Calculated properties

According to r2SCAN, ordered Ba0.5Sr0.5Zr0.5Ti0.5O3 (Pmm2) (biaxial ε_∥ = +3%, (001) plane) has a perpendicular strain ε_⊥ along the (001) normal of -2.096 %.

According to r2SCAN, η2-AlCu (uniaxial strain ∥ [001]: +1.5%) has a longest Al–X distance (X = first-shell neighbor) of 3.090 Å and an average Poisson strain of -0.337 %.

At the vdW-DF2 level, Zn2HgSn (Cm) shows a total density of states (TDOS) at E_F of 0.322 states/eV per atom.

According to PBE, Ga2PAs (R3m) (R3m order with 25% unlike pairs) has a V/N of 22 A^3/atom.

According to PBE, In4BAlAs5P (Cm) has an average distance from the B site to its 4 nearest neighbors of 2.247 Å.

At the PBEsol level, Fe3Co (Cmmm) (uniaxial strain ∥ [100]: +1.6%) shows a density of electronic states g(E) within roughly 0.2 eV on either side of the Fermi level of 0.883 states/eV per atom, a Fermi-surface average of v_F of 3.188 10⁵ m/s, a spin polarization ratio near the Fermi energy of -8.71 %, a maximum atom-resolved spin moment of 2.423 μ_B, an elastic strain energy of 1.296 meV/atom and a uniaxial stress (tension positive) of 2.444 GPa.

At the PBE level, AgMnP (P-62m) shows a density of electronic states g(E) within roughly 0.2 eV on either side of the Fermi level of 0.902 states/eV per atom, a spin polarization ratio near the Fermi energy of -33.85 % and a maximum atom-resolved spin moment of 3.774 μ_B.

At the LDA level, Hf3Nb2C5 (R-3m) (biaxial ε_∥ = +1.6%, (0001) plane) shows a V/N of 12 A^3/atom.

At the PBE+U level, Pd2Mn3O8 (R-3m) shows a maximum atom-resolved spin moment of 3.320 μ_B.

According to PET-OMat-S (machine-learned potential), WRhCo2 (P4/mmm) has a lowest ω_opt(Γ) (< 0 if imaginary) of 100.1 cm-1.

At the PW91 level, LuAl3C3 (P6_3/mmc) (remark: doubtful: it includes the strain energy of another functional's geometry) shows a formation energy of -0.4 eV atom⁻¹.

At the PET-OMat-S (machine-learned potential) level, ferrosoferric oxide (Fd-3m) (biaxial ε_∥ = +1.6%, (110) plane) (remark: not the ground state) shows a V/N of 12 A^3/atom. Experimentally, unstrained Fe3O4 (Fd-3m) has a volume of 10.50 Å³/atom (diffraction).

At the PBEsol level, MgBr2 (P42/mnm) shows a static ε_r of 10.

According to HSE06@PBE, Ga2Al4As3Sb3 (Cm) has a computed minimum direct band gap of 0.998 eV.

At the PBE level, Ti4MoCN4 (Imm2) (+1.5% uniaxial strain along [010]) shows a V/N of 10 A^3/atom.

At the HSE06@PBE level, KBiHf2O6 (C2/m) shows a computed E_g of 4.1 eV.